Computed values

According to PET-OMAD-S (machine-learned potential), Hg1 Se4 Te1 Zn4 in Imm2, orthorhombic (+2.4% equibiaxial strain in (001)) has an energy relative to the unstrained cell of 5.379 meV/atom and a mean in-plane stress, positive in tension of 1.432 GPa.
According to DFT (LDA), manganese iron silicide (Mn<sub>3</sub>FeSi<sub>4</sub>) in R3, rhombohedral (applied [1-100]–[0001] shear of +4.5%) has a density of states within about 0.2 eV of the Fermi level of 0.771 states/eV per atom, a spin polarisation near the Fermi level of -38.32 % and a largest spin moment on one atom of 1.034 μB.
When Al2O3 (corundum, R-3c) is measured, the Debye temperature is 1030 K (298 K, from elastic constants, from room-temperature elastic moduli). According to rigid-ion Morse (force field), aluminum oxide (Al<sub>2</sub>O<sub>3</sub>) in R-3, rhombohedral has an elastic Debye temperature of 890.7 K.
At the DFT (PBE) level, HfZrTiO6 in P3m1 shows an electron effective mass of 1.75 electron masses.
At the rev-vdW-DF2 level, ω-Zr shows a density of states within about 0.2 eV of the Fermi level of 1.041 states/eV per atom and a mean Fermi velocity of 3.211 10⁵ m/s.
According to rVV10, B2 In1 N3 in Fmm2, orthorhombic has a volume of 11.3 Å³ per atom.
According to PBEsol+D3, indium gallium sulfide (InGaS<sub>2</sub>) in P-6m2, hexagonal (remark: doubtful: it includes the strain energy of another functional's geometry) has a formation energy of -0.65 eV per atom.
According to PET-MAD-S 1.6 (machine-learned potential), Hg6S2Se3Te in P3m1 (on the lattice of Cd6S2Se3Te) has a bulk modulus of 54 GPa.
According to DFT (LDA), a sheet of CaH2O2 (+3% biaxial strain in its plane) has an electron affinity of 0.86 eV.
According to PW91, CsCl-type CoSi in Pm-3m has a volume of 10.9 Å³ per atom.
According to HSE06@PBE, GeSi2 in I-4m2 has a computed band gap of 1.07 eV.
At the mBJ level, Sc5AlN6 in P2/m (-3% uniaxial strain along [001]) shows a computed smallest direct gap of 0.945 eV.
At the PET-OMat-S (machine-learned potential) level, Cl1 Fe2 N1 in P3m1, trigonal shows an elastic constant C44 of 31.09 GPa, a Poisson's ratio (Hill average) of 0.287, a longitudinal speed of sound in a polycrystal of 4.771 km/s, a transverse speed of sound in a polycrystal of 2.605 km/s and an elastic Debye temperature of 364.9 K.
In the lab, ZrN (Fm-3m) shows a volume of 11.99 Å³/atom (diffraction). At the DFT (LDA) level, cubic ZrN shows a volume of 11.6 Å³ per atom.
At the WC level, yttrium scandium indium nitride (Y<sub>3</sub>Sc<sub>2</sub>InN<sub>6</sub>) in P3m1, trigonal (remark: doubtful: it includes the strain energy of another functional's geometry) shows a formation energy of -1.83 eV per atom.
At the DFT (PBEsol) level, CeIr5 in P6/mmm shows a density of states within about 0.2 eV of the Fermi level of 1.227 states/eV per atom.
At the rev-vdW-DF2 level, MgGeO2 in P4mm (remark: without LO-TO splitting) shows a highest zone-center phonon of 659 cm⁻¹.
Measurements on unstrained Al1 O4 P1 (phase not stated) find a static permittivity of 3 (microwave dielectric ceramic). According to DFT (PBEsol), Al1 O4 P1 in I-4, tetragonal (-1% equibiaxial strain in (001)) has a static dielectric constant of 3.9.
According to SevenNet-0 (machine-learned potential), strontium hafnium titanium oxide (Sr<sub>2</sub>HfTiO<sub>6</sub>) in Amm2, orthorhombic has a volume of 13.5 Å³ per atom.
According to DFT (PBE), Heusler MnNi2Ge in Fm-3m has a magnetic moment of 0.98 μB per atom.
According to DFT (PBE), magnesium zinc oxide (MgZn<sub>5</sub>O<sub>6</sub>) in Cm, monoclinic has a volume of 12.3 Å³ per atom.
According to AM05, LiPbSi in P63/mmc (remark: doubtful) has a density of states within about 0.2 eV of the Fermi level of 0.400 states/eV per atom.
According to DFT (PBEsol), cubic SrTiO3 in Pm-3m (-2% uniaxial strain along [110]) has a lowest optical phonon at the zone centre (negative if imaginary) of -111.0 cm⁻¹.
At the DFT (PBE) level, Ho2V4Rh in Cmcm shows a lattice constant a of 4.253 Å, a lattice constant b of 25.88 Å and a lattice constant c of 4.594 Å.
According to PET-MAD-S 1.6+D3(BJ) (machine-learned potential), Bi4SSe3I4 in Pm has a lowest optical phonon at the zone centre (negative if imaginary) of 24.91 cm⁻¹.
At the PET-MAD-S 1.6 (machine-learned potential) level, Cl6 Te1 Tl2 in Fm-3m, cubic (remark: without LO-TO splitting) shows a highest zone-center phonon of 303 cm⁻¹.
As measured, Fe2Ni (alloy, Fm-3m) has a bulk modulus of 101.6 GPa (298 K, adiabatic). At the MACE-MPA-0 (machine-learned potential) level, intermetallic Fe<sub>2</sub>Ni in C2/m, monoclinic shows a bulk modulus of 155 GPa.
At the GFN1-xTB (tight binding) level, Co4 Ge1 Si3 in R3, rhombohedral shows a volume of 11.6 Å³ per atom.
At the rSCAN level, GaB2N3 in Imm2 shows an electron effective mass of 0.42 electron masses.
According to DFT (r2SCAN), F1 Fe2 O6 Ta2 in Imma, orthorhombic has a magnetic moment of 0.00 μB per atom.
Experimentally, unstrained Fe3Pt (ordered fcc, Pm-3m) has an ordered moment of 2.7 μB (for Fe). At the DFT (PBEsol) level, Fe3Pt in P4/mmm (on the lattice of Fe3Co) shows a density of states within about 0.2 eV of the Fermi level of 1.145 states/eV per atom, a mean Fermi velocity of 2.919 10⁵ m/s, a spin polarisation near the Fermi level of -37.45 % and a largest spin moment on one atom of 2.480 μB.
At the DFT (PBE) level, NaNiFeAs2 in I-4m2 shows a density of 5.431 g/cm³, a mean distance to the nearest neighbour of 2.499 Å, a lattice constant a of 3.770 Å, a lattice constant c of 12.37 Å and a mean distance from the Na site to its 20 nearest neighbours of 3.472 Å.